crystal, space group, case, theory, remark, result, measured
Hf3SnO8, P2, (10-1) surface, r²SCAN, -, surface energy 2.16 J/m2, -
C18 F16, #2, -, r2SCAN+rVV10, -, volume per atom 11.8 Å³ per atom, "volume = 13.07 Å³/atom (293 K, diffraction)"
Ge3 Nb2 Zr3, #193, (10-10) surface, r²SCAN, -, surface energy 2.09 J/m2, -
Ho2NiIn, P4/mmm, (102) surface, RPBE, -, ΔE_H (RPBE) -0.608 eV; ΔE_CO* (RPBE) -1.46 eV; RPBE-calculated ΔE_ads(H) − ΔE_ads(CO) 0.85 eV, -
Ni3In2Se2 shandite, -, -, r²SCAN, the magnetic order is undecided, largest atomic magnetic moment 0.08 μB; Js 0.02 T; magnitude of the spin polarisation P at the Fermi energy 20 %; E(lowest non-FM order) − E(FM) 0.0 meV per magnetic atom, -
BaSr15In16O40, P1, -, r2SCANh, -, calculated band gap with SOC 2.21 eV; volumetric mass density 5.82 g/cm3; E_hull (compound itself excluded from the hull) 44 meV per atom, -
monoclinic Dy2O3, C2/m, interstitial H, "derived from HSE06, and from the study of a defect (r2SCAN, against HSE06's band edges)", 4f levels left out, formation energy of H⁺ with the Fermi level at the H donor level 1.74 eV, -
N2 Zn1 Zr1, #141, -, HSE, -, calculated energy gap 1.79 eV, -
Cr11 Si24 W1, #22, -, r2SCANh, -, calculated energy gap 1.08 eV, -
Fe2 Pd5, #15, (2 0 1) surface, RPBE, -, ΔE_O (RPBE) -0.05 eV, -
Cd2SnSiAs4, I-4, Cr on Sn's site, "the study of a defect (r2SCAN+rVV10, along one configuration coordinate)", -, defect luminescence FWHM at 300 K 0.19 eV; Huang-Rhys factor of the defect 5.1, -
NpH3CPO5, #2, -, r2SCAN+rVV10, -, bulk modulus K 27 GPa, -